Ge2GaSb3Se8 (C222) was studied in DFT-PBEsol, where its density equals 5.928 g/cm³, its mean distance to the nearest neighbour equals 2.715 Å, its lattice constant a equals 7.859 Å, its lattice constant b equals 10.95 Å, its lattice constant c equals 7.888 Å and its mean distance from the Ga site to its 6 nearest neighbours equals 2.693 Å.
monoclinic ordered Ge$_{0.25}$Si$_{0.75}$O$_{2}$ (P2/m, no. 10) ((001) plane strained biaxially by +2%, remaining dimensions unchanged) was studied in GW (G0W0@PBE), where its calculated smallest direct gap equals 5.362 eV.
Within DFT-HSE06, rhombohedral ScFeO$_{3}$ (R32, no. 155) (under an applied pressure of 4 GPa) is found to have a calculated smallest direct gap of 4.066 eV and a largest spin moment on one atom of 3.939 μB. In the lab, ScFeO3 (R3c) at ambient pressure shows an ordered moment of 3.71 μB (for Fe, 5 K, neutron powder diffraction).
Within SCAN, cubic OsMnTi$_{2}$ (Fm$\bar{3}$m, no. 225) (under an applied pressure of 6 GPa) is found to have a magnetic moment of 0.1 μB per atom.
Within SCAN, cubic GaNa$_{3}$F$_{6}$ (Fm$\bar{3}$m, no. 225) (cell parameters taken from Na$_{3}$InF$_{6}$) is found to have a calculated smallest direct gap of 5.878 eV.
Within DFT-r2SCAN, cubic PbSc$_{3}$C (Pm$\bar{3}$m, no. 221) is found to have a bulk modulus of 103 GPa.
Within WC, rhombohedral LuNaS$_{2}$ (R$\bar{3}$m, no. 166) is found to have a calculated smallest direct gap of 3.116 eV.
rhombohedral ordered Hg$_{0.5}$Zn$_{0.5}$Te (R3m, no. 160) (+3.6% isotropic strain within the (11$\bar{2}$0) plane) was studied in mBJ, where its calculated smallest direct gap equals 0.436 eV.
tetragonal MgGeO$_{2}$ (P4mm, no. 99) was studied in LAK, where its electron effective mass equals 0.54 electron masses.
monoclinic ordered SnSe$_{1.25}$S$_{0.75}$ (Cm, no. 8) was studied in DFT (LDA) (remark: doubtful: it includes the strain energy of another functional's geometry), where its formation energy equals -0.4 eV per atom.
cubic ordered Sn$_{0.125}$Si$_{0.875}$ (P$\bar{4}$3m, no. 215) (+0.5% isotropic strain within the (001) plane) was studied in optB88-vdW, where its volume equals 22 Å³ per atom.
rhombohedral NaSbTe$_{2}$ (R$\bar{3}$m, no. 166) was studied in DFT-PBEsol (remark: without LO-TO splitting), where its highest zone-center phonon equals 164 cm⁻¹.
zinc blende CdS (F$\bar{4}$3m, no. 216) (+3% isotropic strain within the (001) plane) was studied in GW (G0W0@PBE), where its calculated band gap equals 1.6 eV. Experiment gives unstrained CdS (sphalerite, F-43m) a band gap of 2.4 eV.
Within DFT-r2SCAN, Zr3CN (R-3) (+1.6% uniaxial strain along [0001], other dimensions held) is found to have a mean distance to the nearest neighbour of 2.305 Å, a shortest distance from N to its first shell of neighbours of 2.304 Å and a longest distance from N to its first shell of neighbours of 2.336 Å.
Within DFT-r2SCAN, orthorhombic YbSi (Cmcm, no. 63) (+2% isotropic strain within the (100) plane) is found to have a volume of 24 Å³ per atom.
GePb2O6 (C222) was studied in DFT-PBE, where its electron effective mass equals 0.34 electron masses.
Within DFT-r2SCAN, orthorhombic ordered W$_{0.75}$Mo$_{0.25}$O$_{3}$ (Pmm2, no. 25) ((001) plane strained biaxially by +1.6%, remaining dimensions unchanged) is found to have an energy relative to the unstrained cell of 11.48 meV/atom and a mean in-plane stress, positive in tension of 7.996 GPa.
Within PET-OMAD-S (machine-learned potential), tetragonal ordered Rb$_{0.5}$Li$_{0.5}$H (P4/mmm, no. 123) is found to have a shear modulus (Hill average) of 12.13 GPa, a Young's modulus (Hill average) of 29.32 GPa, an elastic constant C11 of 31.06 GPa, an elastic constant C12 of 12.56 GPa, an elastic constant C13 of 5.68 GPa and an elastic constant C33 of 41.15 GPa.
Within DFT-PBEsol, rhombohedral ordered Sn$_{0.7}$Si$_{0.3}$ (R3m, no. 160) is found to have a density of 5.072 g/cm³, a mean distance to the nearest neighbour of 2.625 Å, a lattice constant a of 4.387 Å, a lattice constant c of 53.94 Å and a mean distance from the Sn site to its 4 nearest neighbours of 2.732 Å.
trigonal ordered MoS$_{0.5}$SeTe$_{0.5}$ (P3m1, no. 156) (+1.5% isotropic strain within the (0001) plane) was studied in PBE+D3(BJ), where its lowest optical phonon at the zone centre (negative if imaginary) equals 31.12 cm⁻¹.
InGa2AlO6 (R3) (R3 order with 54% unlike pairs) was studied in PBE0@PBE, where its calculated band gap equals 5.1 eV.
Within DFT-PBE, trigonal ordered MoS$_{0.25}$Se$_{1.75}$ (P3m1, no. 156) is found to have an electron effective mass of 0.60 electron masses.
B3 AlP (-2.4% isotropic strain within the (110) plane) was studied in SevenNet-l3i5+D3(BJ) (machine-learned potential), where its lowest optical phonon at the zone centre (negative if imaginary) equals 421.2 cm⁻¹.
Within DFT-PBE, ZnBi2SiO6 (R3) is found to have an electron effective mass of 0.59 electron masses.